Compound; Space group; Case; Functional; Remark; Highest Γ-point phonon frequency [cm⁻¹]; lab value
half-Heusler LuNiBi; F4̄3m; at the lattice parameters of MgNiBi; PBE; without LO-TO splitting; 194; -
cadmium sulfide (CdS); P6₃mc; 0.5 GPa; PBE; without LO-TO splitting; 285; CdS (F-43m): highest zone-centre phonon 246 cm⁻¹ (film, 4.1 nm, 100 K, in situ resonant Raman)
Li₂TaNbO₆; R3̄; -; PET-OMAD-S (machine-learned potential); without LO-TO splitting; 872; -
rock-salt hafnium nitride; Fm3̄m; biaxial ε_∥ = -2.4%, (001) plane; PBEsol; without LO-TO splitting; 584; -
ordered In₀.₅Ga₀.₅S; R3m; biaxial ε_∥ = +1%, (0001) plane; MACE-MPA-0+D3(BJ) (machine-learned potential); without LO-TO splitting; 314; -
InAlSbAs; R3m; -; PET-MAD-S 1.6 (machine-learned potential); without LO-TO splitting; 315; -
MnFePtNi₅; Pmmm; -; SevenNet-0 (machine-learned potential); without LO-TO splitting; 265; -
tellurium-I; -; biaxial ε_∥ = -0.75%, (101̄0) plane; PBEsol; without LO-TO splitting; 135; unstrained Te (trigonal, P3121): highest zone-centre phonon 140 cm⁻¹ (300 K, Raman scattering)